| Compound | Symmetry | System | Theory | Remark | Result | experiment |
|---|---|---|---|---|---|---|
| B2 PdCu | Pm-3m | at 3 GPa | r2SCAN | doubtful | density of states within about 0.2 eV of the Fermi level 0.565 states/eV per atom | - |
| Sr6Li2SbAsO12 | R-3 | biaxially strained by +1.6% in the (11-20) plane | r²SCAN+SOC | doubtful | hole mass (harmonic mean over directions) 2.233 m_e | - |
| MnZnF4 | P4/mmm | - | r²SCAN+rVV10 | - | net moment 0.83 μB per atom | - |
| GeSi6C7 | I-4m2 | - | PET-OMat-S (machine-learned potential) | - | lowest optical phonon at the zone centre (negative if imaginary) 145.6 cm⁻¹ | - |
| hafnium silicate | P-4m2 | P = 20 GPa | PBE | doubtful | calculated band gap 2.48 eV | HfSiO4 (amorphous) at ambient pressure: band gap = 6.0 eV |
| NiTaSi2 | Pmn21 | - | PBE | - | density 9.119 g/cm³; mean distance to the nearest neighbour 2.438 Å; lattice constant a 4.080 Å; lattice constant b 5.355 Å; lattice constant c 4.931 Å; mean distance from the Ta site to its 16 nearest neighbours 2.937 Å | - |
| tin disulfide | I-42d | - | MACE-MPA-0+D3(BJ) (machine-learned potential) | - | energy relative to the Fd-3m structure 125.9 meV/atom | - |
| Cu3Ni | C2/m | - | PET-OMat-S (machine-learned potential) | - | energy of formation 0.01 eV per atom | - |
| ordered Ge0.875Si0.125 | P3m1 | biaxially strained by +3% in the (0001) plane | PET-MAD-S 1.6 (machine-learned potential) | without LO-TO splitting | top optical phonon 381 cm⁻¹ | - |
| BeLiSb | P63mc | - | LAK | - | volume 17.5 Å³ per atom | volume = 16.78 Å³/atom (diffraction) |
| ordered Ge0.5Si0.5O2 | P21/c | +1.5% strain applied along the [001] axis | PET-OMAD-S (machine-learned potential) | - | volume 8.7 Å³ per atom | - |
| ordered Hf0.5Ti0.5SeTe | - | nanosheet | PBEsol | - | calculated band gap 0.00 eV | - |
| ordered NiSi0.25Ge0.75 | Pm | biaxially strained by -1% in the (001) plane | r2SCAN | - | density of states within about 0.2 eV of the Fermi level 0.303 states/eV per atom; energy relative to the unstrained cell 2.235 meV/atom; mean in-plane stress, positive in tension -2.684 GPa | - |
| SnIn3Pd8 | P-6m2 | - | PBE | - | volume 17.2 Å³ per atom | - |
| HfTaMoSi6 | P2 | +3.6% biaxial strain in the (100) plane, other dimensions held | PBEsol | - | mean distance to the nearest neighbour 2.631 Å; shortest distance from Hf to its first shell of neighbours 2.715 Å; longest distance from Hf to its first shell of neighbours 2.905 Å | - |
| ordered MoS1.5Te0.5 | P3m1 | biaxially strained by -4.5% in the (0001) plane | PET-OMat-S+D3(BJ) (machine-learned potential) | - | energy relative to the unstrained cell 56.52 meV/atom; mean in-plane stress, positive in tension -11.54 GPa | - |
| PtS2 | - | sheet | GFN1-xTB (tight binding) | without LO-TO splitting | top optical phonon 325 cm⁻¹ | - |
| PbCa2BaO | P4/mmm | - | WC | - | lowest optical phonon at the zone centre (negative if imaginary) 49.64 cm⁻¹ | - |
| scheelite-type calcium molybdate | - | biaxially strained by -1.5% in the (001) plane | HSE06@PBE | - | calculated band gap 5.27 eV | unstrained CaMoO4 (I41/a): band gap = 3.87 eV (powder, optical band gap) |
| GaInSe2Te | R3m | keeping the BiGaSe2Te lattice | PBE+D3(BJ) | - | density of states at the Fermi level 0.340 states/eV per atom | - |
| PbSi5Ge6 | P3m1 | - | PBE | - | energy of formation 0.13 eV per atom | - |
| TaOSe | Cmmm | - | SevenNet-0 (machine-learned potential) | - | shear modulus (Hill average) 49.01 GPa; Young's modulus (Hill average) 132.1 GPa | - |
| EuZnSn | Immm | - | PBEsol | - | energy of formation -0.55 eV per atom | - |
| lithium scandate | P63/mmc | - | HSE06 | - | calculated smallest direct gap 5.452 eV | - |
| PdCoFe2 | Pmmm | biaxially strained by -1.5% in the (010) plane | PBEsol | - | longest distance from Co to its first shell of neighbours 2.929 Å; strain normal to the (010) plane 2.330 % | - |
| ordered Ba0.5Sr0.5ZrO3 | Amm2 | biaxially strained by +1.5% in the (010) plane | PET-OMat-S (machine-learned potential) | - | energy relative to the unstrained cell 5.649 meV/atom; mean in-plane stress, positive in tension 3.883 GPa | - |
| zirconium monochloride | R-3m | - | PBE+D2 | doubtful | density of states within about 0.2 eV of the Fermi level 0.240 states/eV per atom | - |
| ordered Mg0.75Zn0.25O | R-3m | - | HSE03 | - | calculated smallest direct gap 4.959 eV | - |
| hafnium oxide | Pca21 | biaxially strained by +1% in the (001) plane | SCAN | - | volume 11.0 Å³ per atom | unstrained HfO2 (P21/c): volume = 11.53 Å³/atom (diffraction) |
| ZrBr3 | P63/mcm | - | LDA | - | calculated band gap 0.00 eV | - |
| gray selenium (Se) | - | - | PBE+D3(BJ) | - | density 5.367 g/cm³; mean distance to the nearest neighbour 2.445 Å; lattice constant a 4.060 Å; lattice constant c 5.135 Å; mean distance from the Se site to its 2 nearest neighbours 2.445 Å | density = 4.8 g/cm³ (hexagonal-rhombohedral, gray), a = 4.366, c = 4.954 Å (γ, A8, 298 K) |
| Si4C3Ge | P3m1 | P = 3 GPa | rev-vdW-DF2 | - | change in volume -4.004 % | - |